Calculated properties

| crystal | space group | system | functional | remark | result | experiment |
|---|---|---|---|---|---|---|
| tetragonal ZrTi4Co | P4/mmm | - | EAM (force field) | doubtful: it relaxed to a cell whose proportions differ from the given one's by over 8% | bulk modulus 108 GPa | - |
| (110) cubic RhNiCuZn surface | F-43m | 10.2 Å thick | DFT-HSE06 | doubtful: the cells may be in different spin or electronic states, so their differences needn't come from the stated change | work function 4.8 eV | - |
| rhombohedral LaNiO3 | - | - | AM05 | - | density of states within about 0.4 eV of the Fermi level 0.531 states/eV per atom; largest spin moment on one atom 0.001 μB | - |
| hexagonal Ba2Cu6P3 | P-62m | La at the Ba position (La_Ba), substituted fraction x = 1/6 | PET-MAD-S 1.6 (machine-learned potential) | - | substitution energy -0.1 eV | - |
| (110) tetragonal Al4Si surface | I4/m | 13.2 Å thick | DFT (LDA) | - | density of states within about 0.2 eV of the Fermi level 0.410 states/eV per atom | - |
| Rh5Ni | - | (110)-cut slab, ~8 Å thick ({100} of the parent cubic lattice), outermost Ni replaced by Pt | HISS | - | work function 5.5 eV | - |
| trigonal Ba3Mn2WO9 | P-3m1 | Mg at the Mn position (Mg_Mn), substituted fraction x = 1/4 | DFT-r2SCAN | - | lattice constant a 5.679 Å; lattice constant c 6.992 Å; mean distance from the doped site to its 6 nearest neighbours 2.127 Å; change in volume per atom -0.433 % | - |
| orthorhombic TiSi | Cmcm | - | DFT-PBEsol | - | energy of formation -0.9 eV per atom | TiSi (Pnma): formation enthalpy -143 kJ/mol (mass spectrometry) |
| CuGaOS | P21/c | (001) surface, 14.7 Å film | r2SCAN+rVV10 | - | surface energy 0.9 J/m² | - |
| monoclinic ScGaSi2O7 | C2 | - | DFT-PBEsol | - | mean electronic relative permittivity 3.561; long-wavelength refractive index (mean over directions) 1.887 | - |
| cubic MgCu6O8 | Fm-3m | neutral O self-interstitial (O_i), 30-atom supercell, referenced to the pure elements | DFT (LDA) | doubtful: it includes the strain energy of another functional's geometry | defect formation energy 0.6 eV | - |
| CsFeGaF6 | P312 | (11-20) surface, 5.4 Å film | r2SCAN+rVV10 | - | calculated band gap 1.5 eV | - |
| CaMg3 | P63/mmc | (0001) surface, 10.6 Å film | TM | - | surface energy 0.7 J/m² | - |
| (001) orthorhombic Li9BiSb2 surface | Immm | 20.8 Å thick | TASK | - | ionization potential 3.7 eV | - |
| (110) tetragonal Ag4Cu surface | P4/mmm | 6.1 Å thick | DFT (LDA) | - | density of states within about 0.2 eV of the Fermi level 0.318 states/eV per atom | - |
| tetragonal IrRh2Ni5 | I4/mmm | neutral Rh on the Ir site (Rh_Ir), 32-atom supercell, referenced to the pure elements | DFT-r2SCAN | - | defect formation energy 0.0 eV | - |